DFT results

alpha-Fe2O3 (R-3c); optB86b-vdW (remark: in its own antiferromagnetic order); magnetic moment: 0.00 μ_B/atom; vs experimental value: saturation moment per atom = 0.002 μB (α (hematite), in a saturating field, along perpendicular to [111], weak ferromagnetic moment of canted antiferromagnet)
brownmillerite-type Sr<sub>2</sub>Co<sub>2</sub>O<sub>5</sub> (Ima2); LDA; magnetic moment: 0.02 μ_B/atom
MgZn2-type ScFe<sub>2</sub>; r2SCAN+D3; magnetic moment: 1.13 μ_B/atom; vs experimental value: net moment = 0.773 μB/atom (at 4 K, from magnetisation isotherms, on a powder)
GdScS3 (Pnma); PBEsol (remark: in its own antiferromagnetic order); magnetic moment: 0.00 μ_B/atom